HSE gives SrCuScTe₃ (Cmcm, no. 63) a calculated smallest direct band-gap energy Eg,dir of 1.21 eV. r²SCAN predicts that the (10-3) surface of distrontium titanate (Sr₂TiO₄) (P2₁/c, no. 14) has a γ_surf of 0.86 J m-2. r²SCAN gives cadmium orthovanadate (Cd₃V₂O₈) (C2/m, no. 12) a D_calc of 5.58 g/cc and a cohesive energy per atom of 4.71 eV atom⁻¹. r2SCAN+rVV10 gives TlVF₃ (Pm-3m, no. 221) a magnetic moment per atom of 0.00 μB/atom. r2SCAN+U predicts that Ag5Fe3O8 (R-3m) has a formation energy of -0.89 eV atom⁻¹. r2SCAN+rVV10 predicts that KNbB₂O₆ (P1, no. 1) has a formation energy of -2.70 eV atom⁻¹. r²SCAN predicts that NiBe₃ (I4/mmm, no. 139) (no spin) has a D_calc of 4.26 g/cc, a cohesive energy per atom of 4.30 eV atom⁻¹ and a DOS at the Fermi level of 0.23 per eV per atom. r²SCAN gives Zr₅Zn₃ (P6₃/mcm, no. 193) a D_calc of 6.86 g/cc, a decomposition energy ΔEd (compound minus competing phases) of 56 meV per atom, a cohesive energy per atom of 4.29 eV atom⁻¹ and a DOS at the Fermi level of 1.13 per eV per atom. r2SCAN+D4 with independent particles and HSE06's gap, where absorption reaches 1 per μm predicts that rhombohedral Sb2Te3 (R-3m) (gap: HSE06, wavelength: 589, thickness: 500) has an absorption onset (α = 1 μm⁻¹) of 0.64 eV. r²SCAN predicts that GdPdAuIn (R-3m, no. 166) has a B0 of 94 GPa. r2SCAN+rVV10 predicts that TlAuF₄ (I4/mcm, no. 140) has a calculated smallest direct band-gap energy Eg,dir of 1.80 eV. GGA-PBE gives PuRh₃ (Pm-3m, no. 221) a magnetic moment per atom of 0.83 μB/atom. r²SCAN predicts that K₂SrWO₅ (Fmm2, no. 42) has a formation energy of -2.45 eV atom⁻¹. r2SCAN+U gives Li₅Fe₃Si₂O₁₀ (P1, no. 1) a V/N of 8.6 Å³/atom. HSE06+D3 gives Hg₃S₂F₂ (I2₁3, no. 199) a calculated smallest direct band-gap energy Eg,dir of 3.39 eV, a D_calc of 8.81 g/cc and a decomposition energy ΔEd (compound minus competing phases) of -54 meV per atom. Measurements on it find a density of 8.64 g/cm³ (powder, pycnometry). r2SCAN+rVV10 gives SrCa (P-3m1, no. 164) a calculated E_gap of 0.00 eV. r²SCAN predicts that Mg₂RhH₅ (P4/nmm, no. 129) has a V/N of 8.9 Å³/atom. r²SCAN predicts that ScNiAs (R3m) has a magnetic moment per atom of 0.00 μB/atom. GGA-PBE predicts that Fe₂MoO₆ (P4₂/mmc, no. 131) has a formation energy of -1.45 eV atom⁻¹. r2SCAN+U gives magnesium molybdate (MgMoO₄) (C2/m, no. 12) a D_calc of 2.66 g/cc and a decomposition energy ΔEd (compound minus competing phases) of 31 meV per atom. GGA-PBE gives TiNb3WC5 (R3m) a V/N of 10.9 Å³/atom. r2SCAN+rVV10 gives W₂KrTe₄ (P-3m1, no. 164) a D_calc of 8.17 g/cc, a decomposition energy ΔEd (compound minus competing phases) of 46 meV per atom and a cohesive energy per atom of 3.90 eV atom⁻¹. r²SCAN predicts that MnPdTe (F-43m) has a V/N of 21.0 Å³/atom. GGA-PBE gives dilithium chromate (Li₂CrO₄) (Pmn2₁, no. 31) a magnetic moment per atom of 0.00 μB/atom. r²SCAN gives Zr₂Mn₃Co₃Ir₂ (R-3m, no. 166) a D_calc of 10.34 g/cc, a cohesive energy per atom of 5.40 eV atom⁻¹ and a DOS at the Fermi level of 0.33 per eV per atom. r²SCAN predicts that Li₃In₂AlSn₃ (P3m1, no. 156) has a D_calc of 4.85 g/cc, a decomposition energy ΔEd (compound minus competing phases) of 7 meV per atom and a cohesive energy per atom of 2.82 eV atom⁻¹. r2SCANh gives scandium orthoaluminate perovskite (Pnma, no. 62) a calculated E_gap of 6.22 eV. HSE predicts that BaCaCdSb₂ (Cmc2₁, no. 36) has a calculated E_gap of 0.76 eV. r²SCAN predicts that LuFeBe₄ (P-6m2, no. 187) has a D_calc of 6.25 g/cc, a decomposition energy ΔEd (compound minus competing phases) of 98 meV per atom, a cohesive energy per atom of 4.12 eV atom⁻¹ and a DOS at the Fermi level of 0.09 per eV per atom. r²SCAN predicts that tetragonal iron hemiboride has a D_calc of 7.41 g/cc, a cohesive energy per atom of 5.42 eV atom⁻¹ and a DOS at the Fermi level of 0.501 per eV per atom. In the lab, Fe2B (I4/mcm) shows a density of 7.43 g/cm³. r2SCAN0 gives lithium hexafluorophosphate (LiPF₆) (P-31c, no. 163) a formation energy of -3.06 eV atom⁻¹. In experiments on LiPF6 (R-3), the formation enthalpy is -2296 kJ/mol (298.15 K). GGA-PBE predicts that Ti₃AuO (Pm-3m, no. 221) has a D_calc of 8.39 g/cc, a decomposition energy ΔEd (compound minus competing phases) of -47 meV per atom, a cohesive energy per atom of 5.71 eV atom⁻¹ and a DOS at the Fermi level of 0.89 per eV per atom.